At the LDA level, monoclinic SrCaBi2B2S8 (Cm, no. 8) (remark: doubtful: it includes the strain energy of another functional's geometry) shows an energy of formation of -0.95 eV per atom.

According to TM, W3P (Pm-3n) has an energy of formation of 0.18 eV per atom.

According to HSE06, orthorhombic ordered MoSi0.5Ge0.5 (Cmmm, no. 65) (remark: doubtful: it includes the strain energy of another functional's geometry) has an energy of formation of 0.13 eV per atom.

At the rVV10 level, monoclinic ordered CdBr0.25Cl1.75 (Pm, no. 6) shows an energy of formation of -1.26 eV per atom.

According to HSE06, tetragonal Cu3AlS4 (I-42m, no. 121) has an energy of formation of -0.52 eV per atom.

According to r2SCAN, orthorhombic Zr3B4 (Immm, no. 71) has an energy of formation of -0.88 eV per atom.

At the PBEsol level, orthorhombic ordered W0.75Mo0.25C (Pmm2, no. 25) shows an energy of formation of -0.24 eV per atom.

According to rVV10, rhombohedral Sn2HfSiO6 (R3, no. 146) has an energy of formation of -2.40 eV per atom.

At the r2SCAN level, tetragonal TaRu2Pt (I-4m2, no. 119) shows an energy of formation of -0.41 eV per atom.

At the PET-OMat-S (machine-learned potential) level, orthorhombic LaRuC2 (Cmcm, no. 63) shows an energy of formation of -0.23 eV per atom.

According to r2SCAN+SOC, In5NP2As2 (R3m) has an energy of formation of -0.19 eV per atom.

According to OFR2, tetragonal Y2TaVO8 (I-4m2, no. 119) has an energy of formation of -3.19 eV per atom.

According to PET-OMat-S (machine-learned potential), monoclinic Cs2ThCl4IBr (Cm, no. 8) has an energy of formation of -2.17 eV per atom.

According to rSCAN, rhombohedral Mg2Sc2Ag3 (R-3m, no. 166) (remark: doubtful: it includes the strain energy of another functional's geometry) has an energy of formation of -0.18 eV per atom.

At the r2SCAN+D3(BJ) level, cubic double perovskite strontium aluminum tantalate shows an energy of formation of -3.43 eV per atom.

According to r2SCAN, hexagonal Ti2Al (P63/mmc, no. 194) has an energy of formation of -0.35 eV per atom.

According to r2SCAN, Au2Ga2SeS3 (Cm) has an energy of formation of -0.46 eV per atom.

According to PET-OMAD-S (machine-learned potential), trigonal Ga2BAs3 (P3m1, no. 156) has an energy of formation of -0.04 eV per atom.

At the OFR2 level, orthorhombic Hf2Zr2CN (Cmmm, no. 65) shows an energy of formation of -1.08 eV per atom.

According to rev-vdW-DF2, tetragonal TaAgAl (I4mm, no. 107) has an energy of formation of -0.03 eV per atom.

According to LDA, orthorhombic Ga6PSb5 (Pmm2, no. 25) (remark: doubtful: it includes the strain energy of another functional's geometry) has an energy of formation of -0.16 eV per atom.

At the r2SCAN+rVV10 level, tetragonal ZrNiCuSi2 (I-4m2, no. 119) (remark: doubtful: it includes the strain energy of another functional's geometry) shows an energy of formation of -0.71 eV per atom.

At the PBEsol level, orthorhombic SrAuZn2Sn (Imm2, no. 44) shows an energy of formation of -0.44 eV per atom.

According to MS-B86bl, tetragonal ferric arsenate (I41md, no. 109) (remark: doubtful) has an energy of formation of -1.09 eV per atom. In experiments on FeAsO4 (P21/c), the formation enthalpy is -899 kJ/mol (298.15 K, calorimetry).